First-principles data

formula, symmetry, system, theory, remark, result, measured
HfWO₅, Cm, (100)-plane biaxial strain: -0.5%, GGA-PBEsol, doubtful, electron effective mass 0.62 electron masses, -
Zr₃N₂O₃, Cmc2₁, (001)-plane biaxial strain: -1.5%, r²SCAN, -, volume 14.1 Å³ per atom, -
ordered InP₀.₅Sb₀.₅, R3m, -, WC, doubtful: it includes the strain energy of another functional's geometry, formation energy -0.08 eV per atom, -
SiC, P3m1, +1% uniaxial strain along [0001], EDIP (force field), -, "energy relative to the unstrained cell 1.303 meV/atom; uniaxial stress, positive in tension 4.047 GPa", -
ordered SnS₁.₅Se₀.₅, Cm, (100)-plane biaxial strain: +0.75%, r2SCAN+D3(BJ), -, calculated smallest direct gap 1.558 eV, -
Ti₂TaNbW₄, P2/m, +0.75% [100] uniaxial strain, GGA-PBEsol, -, volume 16.1 Å³ per atom, -
ZrCo₃B₂, P6/mmm, -, r²SCAN, -, lowest optical phonon at the zone centre (negative if imaginary) 146.9 cm⁻¹, -
gamma-silver(I) iodide, -, zinc-blende starting geometry, PBE+D3(BJ), -, volume 34.3 Å³ per atom, volume = 34.31 Å³/atom (diffraction)
GdCu₈P₄, I4/m, -, PBE+U, -, formation energy -0.25 eV per atom, -
Mg3CO, Cmme, at 16 GPa, MACE-MPA-0 (machine-learned potential), -, volume 12.1 Å³ per atom, -
Cs₂CdSeSO₆, R3̄m, "R3̄m chemical order, 0% hetero-pairs", MACE-MPA-0+D3(BJ) (machine-learned potential), -, volume 18.6 Å³ per atom, -
BiScN2, C2/m, -, PET-MAD-S 1.6+D3(BJ) (machine-learned potential), -, volume 13.8 Å³ per atom, -
CdZnSe2, P3m1, +1% biaxial strain in the (0001) plane, B3PW91, -, calculated band gap 1.92 eV, "unstrained CdZnSe2 (alloy, F-43m): band gap = 2.1 eV (experimental value quoted from Adachi's 2009 compilation)"
Ga2AlAs3, P3m1, -, PET-OMat-S (machine-learned potential), -, volume 23.7 Å³ per atom, -
HfSnSe4, P-3m1, -, optB88-vdW, -, hole mass (harmonic mean over directions) 0.500 m_e, -
AuCu3Sn4, P2/m, -0.8% biaxial strain in the (001) plane, SevenNet-0 (machine-learned potential), -, "energy relative to the unstrained cell 0.541 meV/atom; mean in-plane stress, positive in tension -0.538 GPa", -
Au₃Cu₃Sn₅Bi, P3m1, -, r²SCAN, -, lattice constant a 4.298 Å; lattice constant c 15.96 Å; density 10.30 g/cm³; mean distance to the nearest neighbour 2.696 Å; shortest distance from Bi to its first shell of neighbours 2.797 Å; longest distance from Bi to its first shell of neighbours 2.798 Å, -
Mo₂S₂SeTe, P3m1, -, r2SCAN+rVV10, -, electron effective mass 0.67 electron masses, -
pyrite-type ruthenium disulphide, -, -, SevenNet-l3i5 (machine-learned potential), without LO-TO splitting, highest zone-center phonon 381 cm⁻¹, -
AlBN₂, R3m, at 10 GPa, LDA, -, mean electronic relative permittivity 4.776; long-wavelength refractive index (mean over directions) 2.186; birefringence (extraordinary less ordinary index) -0.002, -
CoRhAl2, P4/mmm, on the lattice of RuRhAl2, GGA-PBEsol, -, "resistivity times mean free path, ρλ (mean over directions) 17.46 10⁻¹⁶ Ω m²; resistivity times mean free path, ρλ (in the basal plane) 18.11 10⁻¹⁶ Ω m²; resistivity times mean free path, ρλ (along c) 16.29 10⁻¹⁶ Ω m²", -
ytterbium monosulfide (YbS), Fm3̄m, constrained to the YbSe lattice, r²SCAN, without LO-TO splitting, highest zone-center phonon 162 cm⁻¹, unstrained YbS (Fm-3m): zone-centre TO phonon = 199 cm⁻¹ (IR)
Ti₂NbN₃, Pmmm, applied [001]–[010] shear of +1.5%, vdW-DF, -, calculated band gap 0.00 eV, -
Ti6VSiC4, P-6m2, +2% biaxial strain in the (10-10) plane, GGA-PBEsol, -, volume 12.2 Å³ per atom, -